r²SCAN run on CoPt2Pd (11-20) in R-3m, 4.1 Å slab finished: magnetic moment = 1.0 μB per atom
r2SCAN+rVV10 run on Tl2MnCl2Br4 (101) in I4/mmm, 11.4 Å slab finished: magnetic moment = 0.3 μB per atom
LDA run on AgMnO2 (100) in C2/m, 10.7 Å slab (remark: not the ground state) finished: magnetic moment = 1.0 μB per atom
r2SCAN+rVV10 run on CoNiCu3Al5 (110) in P4mm, 4.1 Å slab finished: magnetic moment = 0.1 μB per atom
HSE06 run on Mn4AlSnC2 (11-20) in P-6m2, 7.3 Å slab (remark: not the ground state) finished: magnetic moment = 1.4 μB per atom
PBEsol run on Co3Cu2Al2 (11-20) in R3m, 5.2 Å slab finished: magnetic moment = 0.7 μB per atom
rev-vdW-DF2 run on VSnSSe3 in Pm, 2D sheet, number of layers: 1 finished: magnetic moment = 0.1 μB per atom
r2SCAN+SOC run on Ba2TmCu3O6 in P4/mmm finished: magnetic moment = 0.2 μB per atom
PBEsol run on NbMnRuIr (110) in F-43m, 8.7 Å slab finished: magnetic moment = 1.0 μB per atom
HSE06 run on Fe3AlGe in R-3m, (10-11) surface, 8.4 Å film finished: magnetic moment = 1.5 μB per atom
r²SCAN run on CoPt3Ni4 in C2 finished: magnetic moment = 0.8 μB per atom
HSE12s run on CoPdNi2 in P4/mmm, (110) surface, 3.6 Å film (remark: doubtful: the cells may be in different spin or electronic states, so their differences needn't come from the stated change) finished: magnetic moment = 1.1 μB per atom
r²SCAN run on Ti2PtAl3 in P63/mmc finished: magnetic moment = 0.4 μB per atom
PBEsol run on HfMn6Sn6 (10-11) in P6/mmm, 8.2 Å slab finished: magnetic moment = 1.1 μB per atom
r²SCAN run on Fe2CoPt2Ni (110) in P4mm, 7.5 Å slab finished: magnetic moment = 1.7 μB per atom
r²SCAN run on Fe4CoIr7 in Cmmm (remark: not the ground state) finished: magnetic moment = 1.2 μB per atom
r²SCAN run on MgSc2MnO6 (11-20) in R-3, 10.5 Å slab finished: magnetic moment = 0.3 μB per atom
r2SCAN+D3(BJ) run on WV3Se8 in Cm finished: magnetic moment = 0.2 μB per atom
HSEsol run on Fe4Co3 (0001) in R-3m, 17.0 Å slab finished: magnetic moment = 2.5 μB per atom
r²SCAN run on orthorhombic LuFeO3 (001) in Pnma, 10.1 Å slab finished: magnetic moment = 1.0 μB per atom
SCAN+rVV10 run on Mg2MnIBr5 in Cm finished: magnetic moment = 0.6 μB per atom
HSE06 run on UHg2 (11-20) in P6/mmm, 10.1 Å slab finished: magnetic moment = 1.1 μB per atom
vdW-DF-cx run on HgIrCl6 in C2, 2D sheet, 2 ML finished: magnetic moment = 0.0 μB per atom
PBEsol run on tetrataenite (NiFe) finished: magnetic moment = 1.6 μB per atom; vs observed: Fe0.5Ni0.5 (alloy, Fm-3m): saturation moment per atom 1.69 μB (experimental value quoted from Swartzendruber et al.)